DFT results

Formula	Space group	Functional	Result	observed
Tl2Te3	Cc	vdW-DF3-opt2	unit cell dimension a 11.943 angstrom; lattice parameter b 6.704 angstrom; c 10.273 angstrom; interaxial angle β 122.65 deg	-
Cd12Ge17B8O58	P-4	AM05	unit cell dimension a 14.978 angstrom; c 4.724 angstrom	a = 14.928, c = 4.697 Å (293 K, diffraction)
double perovskite Ba2MgWO6	Fm-3m	r2SCANh	unit cell dimension a 8.095 angstrom	a = 8.108 Å (diffraction)
Cu3CdTi4O12	Im-3	r2SCAN+D4	unit cell dimension a 7.367 angstrom	a = 7.39 Å (diffraction)
Magnéli phase V4O7	-	optB88-vdW	unit cell dimension a 5.530 angstrom; lattice parameter b 6.786 angstrom; c 7.023 angstrom; angle between the b and c axes 64.43 deg; interaxial angle β 70.68 deg; lattice angle γ 75.24 deg	a = 5.504 Å (four-circle X-ray diffraction, on the paper's own axes)
AgBiP2S6	P-1	vdW-DF3-opt2	unit cell dimension a 6.399 angstrom; lattice parameter b 7.150 angstrom; c 9.555 angstrom; angle between the b and c axes 92.02 deg; interaxial angle β 91.60 deg; lattice angle γ 95.29 deg	a = 6.383, b = 7.144, c = 9.537 Å (single crystal, 298 K, single-crystal X-ray diffraction, on the paper's own axes)
Ta4AlC3	P63/mmc	vdW-DF-cx	unit cell dimension a 3.116 angstrom; c 24.136 angstrom	a = 3.108, c = 24.057 Å (polycrystal, XRD)
YNi2B2C	I4/mmm	HSEsol	unit cell dimension a 3.519 angstrom; c 10.092 angstrom	a = 3.526 Å (298 K)
monoclinic WO2	-	LAK	unit cell dimension a 5.601 angstrom; lattice parameter b 4.944 angstrom; c 5.719 angstrom; interaxial angle β 120.49 deg	a = 4.86, c = 2.77 Å (distorted rutile, rutile-type subcell of distorted structure, on the paper's own axes)
Heusler Mn2VGa	-	HSE	unit cell dimension a 6.224 angstrom	a = 5.895 Å (polycrystal, 295 K, neutron diffraction)
B2 YAu	Pm-3m	MS2	unit cell dimension a 3.570 angstrom	a = 3.559 Å (CsCl type, 298 K)
zincochromite (ZnCr2O4)	-	AM05	unit cell dimension a 8.272 angstrom	a = 8.33 Å (295 K, powder X-ray diffraction)
Tl2Hg3S4	C2/c	AM05	unit cell dimension a 11.831 angstrom; lattice parameter b 6.659 angstrom; c 13.374 angstrom; interaxial angle β 112.59 deg	-
MgO	-	GGA-PBEsol	unit cell dimension a 4.214 angstrom	a = 4.212 Å (periclase)
CrB-type NiB	-	r2SCAN+rVV10	unit cell dimension a 2.907 angstrom; lattice parameter b 7.299 angstrom; c 2.960 angstrom	a = 2.925, b = 7.396, c = 2.966 Å (diffraction, on the paper's own axes)
LiN3	C2/m	r2SCANh	unit cell dimension a 5.533 angstrom; lattice parameter b 3.296 angstrom; c 4.838 angstrom; interaxial angle β 105.07 deg	a = 5.627, b = 3.319, c = 4.979 Å (on the paper's own axes)